Calculated properties

compound  space group  case  theory  remark  result  experiment
Ge$_4$Pd$_3$Pt  Pm  on the lattice of PtNi3Ge4  DFT (PBEsol)  -  mean density of states in a window of roughly ±0.2 eV centred on E$_F$ 0.234 states/eV per atom  -
Pt3PdSi4  Pm  +2.25% biaxial strain in the (010) plane, other dimensions held  DFT-LDA  -  mean density of states in a window of roughly ±0.2 eV centred on E$_F$ 0.252 states/eV per atom; mean in-plane stress σ$_∥$ (positive = tensile) 8.484 GPa  -
Ir2PdNiSi4  Pm  -  r2SCAN meta-GGA  -  mean density of states in a window of roughly ±0.2 eV centred on E$_F$ 0.234 states/eV per atom  -
AgCu$_2$Sn  P-6m2  +1.6% biaxial strain in the (0001) plane, other dimensions held  DFT (PBEsol)  -  mean density of states in a window of roughly ±0.2 eV centred on E$_F$ 0.416 states/eV per atom; mean Fermi velocity ⟨v$_F$⟩ 9.305 10⁵ m/s; strain energy E$_s$ 5.474 meV per atom; mean in-plane stress σ$_∥$ (positive = tensile) 3.121 GPa  -
fcc Mo  -  -  r2SCAN meta-GGA  -  mean density of states in a window of roughly ±0.2 eV centred on E$_F$ 1.200 states/eV per atom; mean Fermi velocity ⟨v$_F$⟩ 5.597 10⁵ m/s  -
antiperovskite Co$_3$GaN  -  -  DFT-LDA  -  mean density of states in a window of roughly ±0.2 eV centred on E$_F$ 0.899 states/eV per atom; spin polarization near E$_F$ -8.65 %; max. atomic spin moment m$_s$ 0.592 Bohr magnetons  -
BrCrLiN  P-6m2  at 4 GPa  vdW-DF-cx  -  mean density of states in a window of roughly ±0.2 eV centred on E$_F$ 0.447 states/eV per atom; spin polarization near E$_F$ 83.39 %; max. atomic spin moment m$_s$ 2.134 Bohr magnetons  -
GeHfRh  P-62m  -  r2SCAN meta-GGA  -  mean density of states in a window of roughly ±0.2 eV centred on E$_F$ 0.581 states/eV per atom  -
Nb$_2$O$_6$PbSr  P4/mmm  on the lattice of BaSrNb2O6  DFT (PBE)  -  mean density of states in a window of roughly ±0.2 eV centred on E$_F$ 0.330 states/eV per atom  -
In$_2$SnTe$_4$  -  2D sheet, on the lattice of SnSc2Te4  DFT (PBEsol)  -  mean density of states in a window of roughly ±0.2 eV centred on E$_F$ 0.263 states/eV per atom  -
CuZn$_4$  C2/m  -  AM05  -  mean density of states in a window of roughly ±0.2 eV centred on E$_F$ 0.174 states/eV per atom  -
GeSiTi  F222  +1% biaxial strain in the (001) plane  DFT (PBE)  -  mean density of states in a window of roughly ±0.2 eV centred on E$_F$ 0.354 states/eV per atom; strain energy E$_s$ 2.182 meV per atom; mean in-plane stress σ$_∥$ (positive = tensile) 2.440 GPa  -
HfZrNbN3  I4mm  -0.8% biaxial strain in the (001) plane  DFT (PBEsol)  -  mean density of states in a window of roughly ±0.2 eV centred on E$_F$ 0.351 states/eV per atom; strain energy E$_s$ 3.450 meV per atom; mean in-plane stress σ$_∥$ (positive = tensile) -6.053 GPa  -
LaZn$_2$  P6/mmm  at 4 GPa  SCAN  -  mean density of states in a window of roughly ±0.2 eV centred on E$_F$ 0.661 states/eV per atom; mean Fermi velocity ⟨v$_F$⟩ 4.864 10⁵ m/s  -
CNZr$_3$  R-3  -  DFT (PBE)  -  mean density of states in a window of roughly ±0.2 eV centred on E$_F$ 0.728 states/eV per atom  -
Co7Ru  Im-3m  -  DFT (PBEsol)  -  mean density of states in a window of roughly ±0.2 eV centred on E$_F$ 1.470 states/eV per atom; spin polarization near E$_F$ -75.10 %; max. atomic spin moment m$_s$ 1.836 Bohr magnetons  -
Co$_3$La$_2$  Cmce  -  r2SCAN+rVV10  -  mean density of states in a window of roughly ±0.2 eV centred on E$_F$ 0.880 states/eV per atom; spin polarization near E$_F$ -27.97 %; max. atomic spin moment m$_s$ 1.261 Bohr magnetons  ordered moment = 0.35 μB (powder, for Co, neutron diffraction)
AuBi$_2$CuSn$_6$  C2  -  DFT (PBEsol)  -  mean density of states in a window of roughly ±0.2 eV centred on E$_F$ 0.465 states/eV per atom  -
Co$_2$Fe$_2$Ni  I4mm  -  DFT-LDA  -  mean density of states in a window of roughly ±0.2 eV centred on E$_F$ 1.375 states/eV per atom; spin polarization near E$_F$ -61.48 %; max. atomic spin moment m$_s$ 2.466 Bohr magnetons  -
Ge$_2$PbSi  P-4m2  -  r2SCAN+SOC  -  mean density of states in a window of roughly ±0.2 eV centred on E$_F$ 0.064 states/eV per atom  -
RuIr3Ni2Si3  P3m1  -  r2SCAN meta-GGA  -  mean density of states in a window of roughly ±0.2 eV centred on E$_F$ 0.647 states/eV per atom  -
η-Cu$_2$In  P6$_3$/mmc  -  DFT-LDA  -  mean density of states in a window of roughly ±0.2 eV centred on E$_F$ 0.186 states/eV per atom  -
PtCo3Sn2Si2  Pm  on the lattice of PtCo3Ge2Si2  r2SCAN meta-GGA  -  mean density of states in a window of roughly ±0.2 eV centred on E$_F$ 0.411 states/eV per atom  -
AgHf$_2$  I4/mmm  at 1.5 GPa  DFT-LDA  -  mean density of states in a window of roughly ±0.2 eV centred on E$_F$ 0.425 states/eV per atom; mean Fermi velocity ⟨v$_F$⟩ 4.791 10⁵ m/s  -
Pt  Fm-3m  at 15 GPa  LDA+SOC  -  mean density of states in a window of roughly ±0.2 eV centred on E$_F$ 1.535 states/eV per atom; mean Fermi velocity ⟨v$_F$⟩ 4.210 10⁵ m/s  -
Bi$_2$CuNi$_3$  P-6m2  on the lattice of Ni3CuIn2  r2SCAN meta-GGA  -  mean density of states in a window of roughly ±0.2 eV centred on E$_F$ 0.518 states/eV per atom  -
Se$_8$VWZr$_2$  -  2D sheet  DFT (PBE)  doubtful: the average over energy may be far from the value at the Fermi level itself, and can even change the other way  mean density of states in a window of roughly ±0.2 eV centred on E$_F$ 0.590 states/eV per atom  -
HfN$_2$Zr  P4/mmm  -  LAK  -  mean density of states in a window of roughly ±0.2 eV centred on E$_F$ 0.315 states/eV per atom; mean Fermi velocity ⟨v$_F$⟩ 9.997 10⁵ m/s  -
CaSiV  P4/nmm  on the lattice of CaMnSi  DFT (PBE)  -  mean density of states in a window of roughly ±0.2 eV centred on E$_F$ 0.721 states/eV per atom  -
BaTl$_2$  P6/mmm  -  DFT (PBEsol)  doubtful: it relaxed to a cell whose proportions differ from the given one's by over 8%  mean density of states in a window of roughly ±0.2 eV centred on E$_F$ 0.781 states/eV per atom; mean Fermi velocity ⟨v$_F$⟩ 5.669 10⁵ m/s  -
AsCd$_2$Cl  R-3m  at 4 GPa  r2SCAN meta-GGA  -  mean density of states in a window of roughly ±0.2 eV centred on E$_F$ 0.176 states/eV per atom; mean Fermi velocity ⟨v$_F$⟩ 5.589 10⁵ m/s  -
TaW4  C2/m  -  DFT (PBE)  -  mean density of states in a window of roughly ±0.2 eV centred on E$_F$ 0.374 states/eV per atom  -